First-principles data

[DFT-r2SCAN] PdSe2 (Pa-3), V substituting for Pd, 1 in 8: substitutional energy = -0.88 eV
[rVV10] Nb3Te5Se (Cm): V/N = 27.3 Å3/atom
[optPBE-vdW] MoTiHfSi6 (P2), Ag-for-Ti substitution, 1/4 substitution (remark: doubtful: it includes the strain energy of another functional's geometry): substitutional energy = 3.68 eV
[vdW-DF2] NbTaVC3 (I4mm) (remark: doubtful: it includes the strain energy of another functional's geometry): E_form = -0.48 eV per atom
[DFT-r2SCAN] bandylite (H4CuBO4Cl): largest local magnetic moment (spin contribution) = 0.749 μB
[r2SCAN0] InAl4As2Sb3 (R3m): theoretical largest eigenvalue gap in the neighborhood of the Fermi level = 1.370 eV, theoretical HOMO-LUMO energy gap ΔEHL = 1.370 eV
[DFT-HSE06] LuHCl, sheet: theoretical largest eigenvalue gap in the neighborhood of the Fermi level = 3.035 eV, theoretical HOMO-LUMO energy gap ΔEHL = 0.000 eV
[DFT-HSE06] Pt2Cu, (0001) film, about 13 Å thick, with Ni for the outermost Pt: total magnetic moment per atom = 0.26 μB per atom
[DFT-r2SCAN] double perovskite WCaSr2O6 (P2_1/c), Y-for-Sr substitution, 1/8 substitution: theoretical largest eigenvalue gap in the neighborhood of the Fermi level = 3.698 eV, theoretical HOMO-LUMO energy gap ΔEHL = 0.000 eV; vs lab value: undoped WCaSr2O6 (double perovskite, P21/c): band gap = 3.51 eV (powder, optical gap quoted from earlier work)
[DFT-r2SCAN] Ni3Si4 (C2/m), (001) surface, 9.0 Å film: average DOS within approximately ±0.2 eV of the Fermi level = 0.249 states/eV per atom
[HSE12s] VNbTi(110) surface (P4/nmm), 8.9 Å thick film: E_vac − EF = 4.64 eV
[DFT-r2SCAN] BaMg2Sn2 (P4/nmm): V/N = 29.4 Å3/atom
[DFT (LDA)] CuSbSe (P2_13), Mn-for-Cu substitution, dopant: Mn, 25%: average DOS within approximately ±0.4 eV of the Fermi level = 0.502 states/eV per atom, near-EF spin polarization = -22.03 %, total spin magnetic moment of the cell = 1.731 μB, largest local magnetic moment (spin contribution) = 1.823 μB
[PET-OMAD-S (machine-learned potential)] Hf6In2N (P-3m1), (0001) surface, 10.2 Å film: surface energy σ = 1.73 J/m2
[DFT-HSE06] Sn2TlBr5 (Fmmm), Pb-for-Tl substitution, 1/4 substitution: theoretical largest eigenvalue gap in the neighborhood of the Fermi level = 2.980 eV, theoretical HOMO-LUMO energy gap ΔEHL = 0.000 eV
[TM] Bi2S2Se(010) surface (Immm), 5.5 Å thick film: VBM depth below vacuum = 5.35 eV
[HSEsol] TlO3Cl(11-20) surface (R3m), 6.0 Å thick film: theoretical min. direct gap = 5.840 eV
[DFT-PBEsol] SnGa4Pt3Sr2 (P-4m2): average DOS within approximately ±0.4 eV of the Fermi level = 0.462 states/eV per atom
[DFT-r2SCAN] V2P (Pnma), Hf substituting for V (13-fold site), 1 in 16: substitutional energy = -0.54 eV
[DFT-PBEsol] Sr5O4 (I4/m): E_form = -2.41 eV per atom
[DFT-HSE06] CaMg5Ag2 (Immm), (010) surface, 8.7 Å film (remark: doubtful): average DOS within approximately ±0.2 eV of the Fermi level = 0.525 states/eV per atom
[TM] IrHfCa(100) surface (P4/nmm), 4.5 Å thick film (remark: doubtful: it includes the strain energy of another functional's geometry): surface energy σ = 1.27 J/m2
[HSE12s] Zn7Cu2La3(100) surface (C2/m), 8.8 Å thick film: theoretical E_gap = 0.00 eV
[DFT-PBEsol] PtCo(001) surface (P4/nmm), 21.7 Å thick film: surface energy σ = 2.01 J/m2
[DFT-PBEsol] Pd5V2(001) surface (C2/c), 10.5 Å thick film: E_vac − EF = 4.45 eV
[MACE-MPA-0 (machine-learned potential)] Zr2Ti2CrN5 (I4mm), neutral Ti vacancy (site 1 of 2), 50-atom cell, from the pure elements (remark: not the ground state): E_form = 3.10 eV
[DFT-r2SCAN] PtCdSi (Pnma): V/N = 16.9 Å3/atom
[r2SCAN+D3(BJ)-ATM] monoclinic Ga2S3, Be-for-Ga substitution (site 2 of 2), 1/12 substitution (remark: doubtful: it includes the strain energy of another functional's geometry): substitutional energy = 0.58 eV
[DFT-HSE06] SnCd2Se4 (I-4): theoretical E_gap = 1.73 eV
[DFT-r2SCAN] H6Cu3NiO6Cl2 (R-3m), neutral native H interstitial, 36-atom cell, chemical potentials of the pure elements (remark: doubtful): E_form = 0.25 eV
[BEEF-vdW] Zn2BaSb2(100) surface (P4/nmm), 10.1 Å thick film (remark: doubtful: it includes the strain energy of another functional's geometry): surface energy σ = 0.39 J/m2
[DFT-HSE06] YPo(10-10) surface (Fm-3m), 5.1 Å thick film: theoretical E_gap = 0.66 eV